Simulation summary

HSE06 predicts that BeIn2SnAs2P2 (space group C2) (at 2 GPa) has a lowest optical phonon at the zone centre (negative if imaginary) of 74.12 cm⁻¹.
DSH gives tetragonal magnesium tin nitride (space group I-42d, #122) (under uniaxial strain of +1% in the [100] direction) a calculated band gap of 2.4 eV. As measured, unstrained MgSnN2 (alloy, Fm-3m) has a band gap of 2.3 eV.
PET-OMat-S (machine-learned potential) gives tetragonal MnFe2Al3 (space group P4/mmm, #123) (under an applied pressure of 4 GPa) a volume of 12 Å³/atom.
HSE06 gives chalcopyrite cadmium germanium phosphide (biaxial ε_∥ = +0.5%, (001) plane) a calculated band gap of 1.6 eV. In experiments on unstrained CdGeP2 (I-42d), the band gap is 1.8 eV (0 K).
BEEF-vdW gives rhombohedral molybdenum diselenide (space group R-3m, #166) (remark: without LO-TO splitting) a highest zone-center phonon of 286 cm-1. Experiment gives MoSe2 (2H, P63/mmc) a highest zone-centre phonon of 353 cm⁻¹ (few layers, film, 2 layers, 300 K, confocal Raman).
HISS predicts that tetragonal Ca2MgF6 (space group I4/mmm, #139) has a calculated smallest direct gap of 9.970 eV.
r²SCAN gives tetragonal PdB (space group I4/mmm, #139) a lowest optical phonon at the zone centre (negative if imaginary) of 99.52 cm⁻¹.
LDA predicts that BeB2C2 (space group Pnnm) (remark: doubtful: it includes the strain energy of another functional's geometry) has a formation energy of 0.0 eV/atom.
HSE06 gives MoCu3 (space group Pm-3m) (on the lattice of MoZn3) a calculated band gap of 0.0 eV.
HSEsol gives TaFePtPd (space group I-4m2) (-1% biaxial strain in the (001) plane) a calculated band gap of 0.0 eV.
SOGGA11 gives rhombohedral SrAu2Sn (space group R-3m, #166) a formation energy of -0.6 eV/atom.
r²SCAN predicts that orthorhombic Na2CdCl4 (space group Cmmm, #65) has a lowest optical phonon at the zone centre (negative if imaginary) of 65.23 cm⁻¹, a mean electronic relative permittivity of 2.617 and a long-wavelength refractive index (mean over directions) of 1.618.